First-principles data

Task: estimate the rev-vdW-DF2 result for the Va_S⁰ defect (next to 3 Ti) in MoS₂Se₂Ti [#156] (24-atom supercell, referenced to the pure elements).
Answer: E_form 2.12 eV

Q: What does rev-vdW-DF2 give for an isolated sheet of manganese phosphorus triselenide [#148] (1 layer thick) (remark: not the ground state)?
A: The energy of cleavage is 0.30 J/m^2.

Task: estimate the WC result for the (100) surface of Mo₂Nb [#69] (6.4 Å thick).
Answer: E_vac − EF 3.28 eV

Q: What does DFT-PBE give for the (11-20) surface of CdPbSc₄ [#187] (7.5 Å thick)?
A: The E_vac − EF is 3.12 eV.

Q: What does DFT-PBE give for a neutral Zn vacancy (site 2 of 2) in 4H-ZnS [P63mc] (32-atom cell)?
A: The average nearest-neighbor outward relaxation at the defect site is -0.025 angstrom and the displacement d_max of the most displaced host atom is 0.070 angstrom.

Q: What does HSE06@PBE give for spinel CdIn2O4 [Fd-3m]?
A: The computed largest Eg near the Fermi energy is 2.470 eV and the computed energy gap between occupied and unoccupied states is 2.470 eV.

Q: What does DFT (r2SCAN) give for the (11-20) surface of In3GaN4 [R3m] (5.2 Å film)?
A: The E_vac − E_CBM is 4.51 eV.

Q: What does DFT (LDA) give for La₂LuO₆Y [#6]?
A: The heat of formation is -3.90 eV per atom.

Q: What does DFT (LDA) give for the (111) surface of Cd₃Pd [#221] (9.6 Å thick) (remark: doubtful: it includes the strain energy of another functional's geometry)?
A: The surface energy γ is 0.93 J/m^2.

Task: estimate the DFT-PBEsol result for Ni₃Pt [#65].
Answer: density of states N(E) averaged over approximately EF ± 0.4 eV 1.489 states/eV per atom, spin polarisation near the Fermi level -54.70 % and largest local spin magnetic moment μ_spin 0.789 μB

Task: estimate the DFT-PBE result for B₂C₂La [#127] (remark: doubtful).
Answer: density of states N(E) averaged over approximately EF ± 0.4 eV 0.198 states/eV per atom

Task: estimate the WC result for the (100) surface of Ag2Se [Cmcm] (9.0 Å film).
Answer: valence band maximum below the vacuum level 5.38 eV

Q: What does DFT-PBE give for AlGa₃In₃N₈Y [#6]?
A: The mean bond length at the In site for 4-fold coordination is 2.159 angstrom and the mean bond length at the Y site for 4-fold coordination is 2.214 angstrom.

Task: estimate the Buckingham (force field) result for the (001) surface of titania [#62] (13.6 Å thick).
Answer: surface energy γ 0.74 J/m^2
Experimentally, TiO2 (rutile, P42/mnm) has a mean surface energy of 2.2 J/m² (surface enthalpy).

Q: What does DFT-PBEsol give for the Va_Ge⁰ defect (site 1 of 2) in GeN₄Si₂ [#6] (28-atom supercell) (remark: doubtful)?
A: The net magnetic moment of the simulation cell (spin only) is 3.936 μB.

Q: What does DFT (r2SCAN) give for the (100) surface of BeCdP₄Sn₂ [#82] (11.3 Å thick)?
A: The valence band maximum below the vacuum level is 5.07 eV.

Task: estimate the HSEsol result for an isolated sheet of Sb₂SeTe₂ [#160] (1 layer thick).
Answer: computed band gap Eg 1.12 eV
Measurements on bulk Sb2SeTe2 (alloy, R-3m) find a band gap of 0.24 eV (300 K, infrared transmission).

Q: What does DFT-PBEsol give for the (0001) surface of magnesium metal [#166] (20.8 Å thick)?
A: The surface energy γ is 0.61 J/m^2.
In the lab, Mg (P63/mmc) shows a mean surface energy of 0.79 J/m².

Q: What does DFT (r2SCAN) give for the (010) surface of Na3In2CoO6 [C2/m] (4.7 Å film)?
A: The ⟨dNN⟩ is 2.069 angstrom, the geometric slab thickness excluding atomic radii is 3.123 angstrom and the shortest interatomic distance is 1.976 angstrom.

Task: estimate the DFT (r2SCAN) result for Al₃AsGaSb₃ [#6].
Answer: average electron effective mass 0.19 m₀

Task: estimate the DFT-PBEsol result for the Va_Si⁰ defect (site 1 of 3) in ordered Ge₀.₁₂₅Si₀.₈₇₅ [#146] (32-atom supercell).
Answer: average nearest-neighbor outward relaxation at the defect site -0.413 angstrom and displacement d_max of the most displaced host atom 1.211 angstrom

Q: What does DFT (LDA) give for the (11-20) surface of AuInTe2 [P3m1] (9.3 Å film)?
A: The computed band gap Eg is 0.86 eV.

Q: What does DFT-PBEsol give for Li₂NaO₂Rb [#31]?
A: The mean bond length at the Na site for 18-fold coordination is 3.316 angstrom.

Q: What does DFT-PBE give for a (010)-oriented slab of IrSi₂Ti (approximately 9 Å thick, indexed in the unit cell of the ordered structure)?
A: The computed band gap Eg is 0.00 eV.

Q: What does PET-OMat-S (machine-learned potential) give for AlAsGeSe [#123]?
A: The V/N is 20.4 Å3/atom.

Task: estimate the DFT-PBEsol result for FeGeMn₂ [#40].
Answer: magnetic moment 1.17 μB per atom

Task: estimate the PBE0@PBE result for the (0001) surface of corundum-type In2O3 [R-3c] (7.4 Å film).
Answer: E_vac − E_CBM 4.62 eV
In the lab, In2O3 (Ia-3) shows an electron affinity of 4.3 eV.

Q: What does DFT (r2SCAN) give for In3GaAl2P6 [P1]?
A: The V/N is 22.9 Å3/atom.

Q: What does DFT-PBEsol give for MnP-type PtGe [Pnma]?
A: The heat of formation is -0.51 eV per atom.
Experiment gives it a formation enthalpy of -91 kJ/mol (by direct synthesis calorimetry).

Task: estimate the r2SCAN+D3(BJ) result for the N_S defect (site 2 of 3) in titanium trisulfide [#11] (on 1 of 24 sublattice sites).
Answer: net magnetic moment of the simulation cell (spin only) 1 μB and largest local spin magnetic moment μ_spin 0.072 μB

Task: estimate the DFT (LDA) result for AlInPSb [#156].
Answer: density of states N(E) averaged over approximately EF ± 0.4 eV 0.126 states/eV per atom

Q: What does PET-OMat-S (machine-learned potential) give for GaO₃V [#155]?
A: The bulk modulus is 195 GPa.